Computed values

Within MACE-MPA-0 (machine-learned potential), GaAlS3 (space group Cm) is found to have a shear modulus (Hill average) of 31.67 GPa, a Young's modulus (Hill average) of 83.01 GPa, a Poisson's ratio (Hill average) of 0.310, a longitudinal speed of sound in a polycrystal of 5.935 km/s, a transverse speed of sound in a polycrystal of 3.111 km/s and an elastic Debye temperature of 384.4 K.

Within MACE-MPA-0 (machine-learned potential), lacunar spinel Mo₄AlS₈ (space group F-43m) (-0.75% biaxial strain in the (001) plane) is found to have an energy relative to the unstrained cell of 0.966 meV/atom and a mean in-plane stress, positive in tension of -1.142 GPa.

Within DFT (PBE), In₄AsN₃ (space group P-43m) (+2.25% uniaxial strain along [111], other dimensions held) is found to have a mean distance to the nearest neighbour of 2.290 Å, a shortest distance from N to its first shell of neighbours of 2.250 Å and a longest distance from N to its first shell of neighbours of 2.272 Å.

Within PBE+D3(BJ), silver monoiodide-IV is found to have a lattice constant a of 4.393 Å, a lattice constant c of 6.231 Å, a density of 6.483 g/cm³, a mean distance to the nearest neighbour of 2.885 Å and a shortest distance from Ag to another atom of 2.885 Å. Experimentally, AgI (phase not stated) has a density of 5.71 g/cm³ (298 K).

Within r²SCAN+D3(BJ), H₁₂CuSnN₂O₆ (space group P-1) is found to have a largest spin moment on one atom of 0.645 μB.

Ag₂S (disilver sulfide) (space group Cmcm) (-1.5% biaxial strain in the (001) plane, other dimensions held) was studied in DFT (PBEsol), where its mean distance to the nearest neighbour equals 2.415 Å, its shortest distance from Ag to its first shell of neighbours equals 2.404 Å and its longest distance from Ag to its first shell of neighbours equals 2.595 Å.

Within r2SCAN meta-GGA, V2W3C2N3 (space group Pm) (-3% biaxial strain in the (001) plane) is found to have a density of states within about 0.2 eV of the Fermi level of 0.156 states/eV per atom.

Within PBE+D3(BJ), Sr₃Fe₂O₅Br₂ (space group I4/mmm) (+2.25% uniaxial strain along [001]) is found to have a volume of 17 Å³ per atom. Experimentally, unstrained Sr3Fe2O5Br2 (I4/mmm) has a volume of 16.56 Å³/atom (diffraction).

Within DFT (PBE), ordered CdSe₀.₇₅S₀.₂₅ (space group P-43m) (+1% biaxial strain in the (001) plane) is found to have a density of 5.142 g/cm³, a mean distance to the nearest neighbour of 2.630 Å, a shortest distance from Se to its first shell of neighbours of 2.683 Å, a longest distance from Se to its first shell of neighbours of 2.684 Å and a strain normal to the (001) plane of -1.419 %.

β-quartz silicon(IV) oxide was studied in r²SCAN+D3(BJ) (remark: doubtful: it includes the strain energy of another functional's geometry), where its formation energy equals -2.9 eV per atom. In the lab, SiO2 (α-quartz, P3121) shows a formation enthalpy of -911 kJ/mol, or -3.15 eV/atom (298 K).

HfSi₂O₆ (space group C222) was studied in rVV10, where its volume equals 17 Å³ per atom.

Within r2SCAN meta-GGA, a 2D sheet of WMoS₂Se₂ (+3.2% uniaxial strain along a shortest lattice vector, other dimensions held) is found to have an ionization energy of 5.7 eV.

Zn4S2SeTe (space group Pmm2) (-2% biaxial strain in the (010) plane) was studied in TPSS (remark: doubtful), where its hole mass (harmonic mean over directions) equals 0.308 m_e.

ordered Mg₀.₈Zn₀.₂O (space group I4/m) was studied in DFT (PBE), where its bulk modulus equals 155 GPa.

SbSe₃ (space group P4/mmm) (+3.6% shear strain between [001] and [100]) was studied in r2SCAN meta-GGA (remark: without LO-TO splitting), where its highest zone-center phonon equals 117 cm⁻¹.

RuCuAl (space group F-43m) (+3% biaxial strain in the (111) plane) was studied in DFT (PBE), where its lattice constant a equals 5.703 Å, its density equals 6.891 g/cm³, its mean distance to the nearest neighbour equals 2.439 Å, its shortest distance from Ru to its first shell of neighbours equals 2.438 Å, its longest distance from Ru to its first shell of neighbours equals 2.482 Å and its strain normal to the (111) plane equals -4.843 %.

ordered W₀.₅Mo₀.₅Se₂ (space group P-3m1) was studied in HSE06@PBE, where its calculated band gap equals 1.3 eV. As measured, W0.5Mo0.5Se2 (monolayer, P63/mmc) has an optical gap of 1.65 eV (monolayer, 12 K, photoluminescence).

Sr₂PH (space group P3m1) was studied in rSCAN (remark: doubtful), where its hole mass (harmonic mean over directions) equals 4.498 m_e.

Within r2SCAN meta-GGA, SnGe₃Se₂Te₂ (space group C2/m) is found to have a lattice constant a of 13.89 Å, a lattice constant b of 4.164 Å, a lattice constant c of 7.251 Å, a density of 6.016 g/cm³, a mean distance to the nearest neighbour of 2.842 Å and a β of the conventional cell of 99.39 °.

Within DFT (PBEsol), Ga₂InN₂As (space group P3m1) (at 6 GPa) is found to have a density of 6.714 g/cm³, a mean distance to the nearest neighbour of 2.041 Å and a mean distance from the N site to its 4 nearest neighbours of 1.939 Å.

Within DFT (PBE), TaNb2VO10 (space group Pm) is found to have a volume of 14 Å³ per atom.

Within revPBE, VMoSe₅ (space group I4mm) is found to have a calculated band gap of 0.0 eV.

Within MEAM (force field), MnCoFe₆ (space group R-3m) is found to have an elastic constant C44 of 70.18 GPa.

Within DFT (PBE), CoNi2Al6 (space group I4/mmm) (remark: doubtful: it includes the strain energy of another functional's geometry) is found to have a formation energy of -0.4 eV per atom.